Calculations on Ti₄SiC₂ (Cmcm) with r2SCAN yield a compression modulus of 189 GPa.

Calculations on strontium cerium hydride (SrCeH₅) (Cc) with r2SCAN yield a compression modulus of 51 GPa.

With r2SCAN+DMFT at 600 K with a fixed double counting, paramagnetic, we obtain for DyFe6GaGe5 (P-6m2) (remark: 4f levels left out; 4f moments left out) a PM-state E_gap (DMFT) of 0.0 eV, a DMFT local moment μ_loc (instantaneous) of 2.078 μB and a DMFT persistent local moment of 1.27 μB.

With r2SCAN+rVV10, we obtain for cubic GeTe a total magnetic moment per atom of 0.0 μB/atom.

With r2SCAN, we obtain for copper nickel telluride (CuNi₂Te₄) (Fd3̄m) a ρ of 7.28 g/cm^3, a decomposition energy (negative if stable) of 7 meV/atom, a cohesive energy per atom of 3.37 eV per atom and a DOS at the Fermi level of 0.51 per eV per atom.

In the lab, Cr2SiO4 (Fddd) shows a volume of 10.89 Å³/atom (diffraction). Calculations on Cr₂SiO₄ (Fddd) with r2SCANh yield a V/N of 11 A^3/atom.

Calculations on gallium aluminum antimonide (GaAlSb₂) (P4̄m2) with HSE06 yield a calculated band gap of 1.1 eV.

Calculations on barium strontium aluminum oxide (BaSrAl₄O₈) (P2₁) with the RPA on formation and cohesion (on r2SCAN's orbitals) yield a formation energy in the random phase approximation of -3.38 eV per atom and an atomisation energy per atom within the random phase approximation (RPA) of 5.95 eV per atom.

Calculations on AlSiS (Cmcm) with HSE06 yield a calculated smallest direct gap of 1.33 eV.

With r2SCAN, we obtain for dysprosium scandium antimonide (DyScSb) (P4/nmm) (remark: 4f levels left out) a calculated band gap of 0.0 eV.

With r2SCAN, we obtain for MoPt2-type Pt₂W a calculated band gap of 0.0 eV.

Calculations on the La-Ni-Zn compound La₄Ni₃Zn (Pmm2) with r2SCAN yield a total magnetic moment per atom of 0.0 μB/atom.